Simulation summary

OsO2F (C2221)
functional: r²SCAN
maximum on-site magnetic moment: 0.75 μB
magnetization: 0.00 T
modulus of the electron spin polarization P(E$_{F}$): 0.0 %
ferromagnetic stabilization energy relative to the lowest competing magnetic order: -57 meV per magnetic atom

TlSnSbSe$_{3}$ (C2/m, No. 12)
functional: r²SCAN+rVV10
volume: 27 A^3/atom

Cs$_{2}$MnO$_{3}$ (I2$_{1}$2$_{1}$2$_{1}$, No. 24)
functional: r²SCAN+U
calculated energy gap: 2.2 eV

YCd2As (P4/mmm)
functional: r²SCAN
E$_{form}$: -0.8 eV/atom

CoOsO$_{4}$ (I$\bar{4}$, No. 82)
functional: GGA-PBE
total magnetic moment per atom: 0.2 Bohr magnetons per atom

HoMgCu2Zn2 (Imm2)
functional: GGA-PBEsol
remark: 4f moments left out
total magnetic moment per atom: 0.0 Bohr magnetons per atom

EuTiBO5 (C2/c)
functional: GGA-PBEsol
f → unoccupied band transition energy within Hubbard-I: 8.1 eV

Na$_{4}$CuNiS$_{4}$ (P$\bar{1}$, No. 2)
functional: r²SCAN
total magnetic moment per atom: 0.0 Bohr magnetons per atom

Pd2AgGa (I4/mmm)
functional: r²SCAN
total magnetic moment per atom: 0.0 Bohr magnetons per atom

Y2Au (Pnma)
functional: r²SCAN
K$_{0}$: 67 GPa

RaVHO$_{2}$ (Cmcm, No. 63)
functional: r²SCAN+U+rVV10
calculated energy gap: 1.3 eV

Li$_{4}$HgAs$_{2}$ (Pmma, No. 51)
functional: r²SCAN
total magnetic moment per atom: 0.0 Bohr magnetons per atom

MnFeAs (P$\bar{6}$2m, No. 189)
functional: r²SCAN
volume: 13 A^3/atom
experiment: volume 13.38 Å³/atom (diffraction)

YMoO$_{4}$ (I4$_{1}$/a, No. 88)
functional: r²SCANh
calculated smallest direct gap: 1.41 eV
crystallographic density D$_{x}$: 5.59 g/cm3
E$_{compound}$ − E$_{competing}$ phases: 17 meV/atom

Be$_{6}$Nb$_{2}$VN$_{9}$ (P1, No. 1)
functional: r²SCAN
total magnetic moment per atom: 0.0 Bohr magnetons per atom

Ca4NiO5 (R-3m)
functional: r²SCAN+U
calculated energy gap: 3.5 eV

LiAgAs$_{2}$S$_{4}$ (P1, No. 1)
functional: HSE
calculated energy gap: 2.2 eV

LiLaS$_{2}$ (R$\bar{3}$m, No. 166)
functional: DD-r²SCANH with spin-orbit coupling
calculated energy gap: 3.5 eV

Ba2Mg3CdAs4 (C222)
functional: r²SCAN+rVV10
total magnetic moment per atom: 0.0 Bohr magnetons per atom

Cr$_{2}$O$_{5}$ (C2/c, No. 15)
functional: r²SCAN
maximum on-site magnetic moment: 1.04 μB
magnetization: 0.35 T
modulus of the electron spin polarization P(E$_{F}$): 100 %
ferromagnetic stabilization energy relative to the lowest competing magnetic order: 32.5 meV per magnetic atom

Ba$_{3}$Ag$_{2}$AuBi$_{3}$ (Cmcm, No. 63), spin polarisation off
functional: r²SCAN
volume: 33 A^3/atom

Cr1 La1 O3 (Pnma)
functional: r²SCAN+U
max. AM spin splitting: 0.11 eV
avg. altermagnetic splitting ΔE$_{avg}$: 0.017 eV
energy of the lowest non-altermagnetic order relative to the lowest altermagnetic order: 9.1 meV per magnetic atom

KAlH$_{3}$ (R$\bar{3}$m, No. 166)
functional: r²SCAN
total magnetic moment per atom: 0.0 Bohr magnetons per atom

RbTaO$_{3}$ (Pm$\bar{3}$m, No. 221)
functional: GGA-PBE
modulus of rigidity: 124.7 GPa
Young's modulus of elasticity: 305 GPa

La$_{2}$MgZn$_{2}$ (P4/mbm, No. 127), spin polarisation off
functional: r²SCAN
E$_{form}$: -0.3 eV/atom

TiCuAl (Cmcm, No. 63), spin polarisation off
functional: GGA-PBE
E$_{form}$: -0.3 eV/atom

Lu$_{2}$O$_{3}$ (Pnma, No. 62)
functional: HSE
volume: 13 A^3/atom
experiment: Lu2O3 (I213): volume 13.94 Å³/atom (diffraction)

BaAlBO$_{4}$ (P3c1, No. 158)
functional: r²SCAN
volume: 13 A^3/atom

Ba$_{4}$Cu$_{3}$SbO$_{12}$ (R$\bar{3}$m, No. 166)
functional: r²SCAN
volume: 13 A^3/atom

TiZn (P4/mmm, No. 123)
functional: DFT-LDA
calculated energy gap: 0.0 eV

Sr$_{3}$Zn$_{2}$Ga$_{4}$ (P$\bar{3}$m1, No. 164)
functional: r²SCAN
volume: 26 A^3/atom

Ti$_{2}$NbCu (P4/mmm, No. 123)
functional: r²SCAN+rVV10
E$_{form}$: 0.0 eV/atom